DFT results

* Nb (Cccm): HSE06 hybrid DFT volume 18.3 Å³ per atom; vs measured: Nb (Im-3m): volume 17.98 Å³/atom (diffraction)
* CuSrGe (No. 109): HSEsol volume 22.5 Å³ per atom
* LiH3S2 (No. 12): HSE06+D3 volume 16.4 Å³ per atom
* SnNi (No. 198): r2SCAN+SOC volume 16.1 Å³ per atom; vs measured: SnNi (P63/mmc): volume 18.18 Å³/atom (diffraction)